Compound; Symmetry; expt.; Theory; Remark; Result
NiAs-type PtSn; -; formation enthalpy = -117 kJ/mol (give or take 0.022, at 298 K, by direct calorimetry); SOGGA; -; formation enthalpy -0.61 eV atom⁻¹
Fe1 Ti2 V3; R-3m; -; MACE-MPA-0 (machine-learned potential); doubtful: it relaxed to a cell whose proportions differ from the given one's by over 8%; "elastic tensor component C44 70.01 GPa; Hill-averaged Poisson ratio 0.335; polycrystalline longitudinal elastic wave velocity vl 6.181 km s⁻¹; polycrystalline shear wave velocity 3.080 km s⁻¹; Debye temperature derived from elastic moduli 424.3 K"